Compound; Space group; Case; expt.; Functional; V/N [Å^3/atom]
K2AgAuCl5F; No. 42; -; -; DFT-r2SCAN; 25.9
Pb2Hf2ZrO8; No. 12; under an applied pressure of 20 GPa; -; PET-OMat-S (machine-learned potential); 13.7
zinc telluride; No. 216; -; volume 28.22 Å³/atom (diffraction); PBEsol+D3(BJ); 26.8
K2CAs2; No. 12; -; -; DFT-r2SCAN; 31.4
SrMgCu2As2; No. 164; -; -; PET-MAD-S 1.6 (machine-learned potential); 19.1
SrMoPO2; No. 123; under an applied pressure of 16 GPa; -; DFT-r2SCAN; 14.3
W4GaGeC2; No. 187; -; -; MACE-MPA-0 (machine-learned potential); 13.0
C4Cl6; No. 12; under an applied pressure of 1.5 GPa; -; vdW-DF3-opt1; 19.6
Ca2BiTaO6; Fm-3m; -; -; MACE-MPA-0 (machine-learned potential); 15.7
MoRu5; No. 65; under an applied pressure of 3 GPa; -; PET-MAD-S 1.6 (machine-learned potential); 13.8
NICl6; No. 113; -; -; rev-vdW-DF2; 28.7
C2N2Se3; No. 62; -; volume 21.32 Å³/atom (125 K, diffraction); HSE06+D3(BJ); 20.7
ordered Zn0.25Hg0.75S0.25Te0.75; No. 160; -; -; DFT-PBEsol; 30.6
Ba3Al2O6; No. 139; -; -; DFT-r2SCAN; 14.8
Rh4Zn3Sb; I4/mmm; -; -; r2SCAN+SOC; 14.1
MoNi3; Pmmn; +0.8% biaxial strain in the (001) plane; unstrained MoNi3 (Pmmn): volume 11.90 Å³/atom (diffraction); MACE-MPA-0 (machine-learned potential); 12.1
Pd2SeS3; P21; -1.6% biaxial strain in the (001) plane; -; rVV10; 20.6
C16Co3CrNO14; No. 11; -; -; rVV10; 15.3
ordered CdS0.25Se0.5Te0.25; No. 38; under an applied pressure of 8 GPa; -; DFT-HSE06; 26.2
BaPb2Te3; No. 164; biaxial ε_∥ = -0.5%, (0001) plane; -; DFT-PBEsol; 36.0
Sn2PtS3Se3; No. 156; under an applied pressure of 1.5 GPa; -; r2SCAN+D3(BJ); 22.0
phi-AgIn2; I4/mcm; -; volume 22.17 Å³/atom (diffraction); DFT-PBEsol; 21.6
Zr3TaNb8; R3m; +0.5% biaxial strain in the (10-10) plane; -; DFT-HSE06; 19.6
gamma-glycine (C2H5NO2); -; under an applied pressure of 4 GPa; C2H5NO2 (P31) at ambient pressure: volume 7.84 Å³/atom (295 K, diffraction); rVV10; 7.0
PtSi2O4; No. 14; uniaxially strained by -1% along [100]; -; r2SCAN+rVV10; 10.5
MgAg2TiSe4; No. 82; -; -; DFT-HSE06; 26.3
EuCuSF; No. 129; uniaxially strained by +1% along [001]; unstrained EuCuSF (P4/nmm): volume 16.85 Å³/atom (diffraction); DFT-PBEsol; 15.6
CaLa2Ag6; P6/mmm; -; -; DFT-PBEsol; 23.1
Y3Ge7; No. 65; biaxial ε_∥ = +3.6%, (001) plane; -; DFT-r2SCAN; 21.5
C4O2S4; No. 14; under an applied pressure of 0.5 GPa; C4O2S4 (P21/c) at ambient pressure: volume 17.27 Å³/atom (293 K, diffraction); rVV10; 16.0
CaNiBr6; No. 148; -; -; SCAN+rVV10; 26.9
Na2SnSeTe; No. 11; -; -; PET-OMat-S (machine-learned potential); 33.8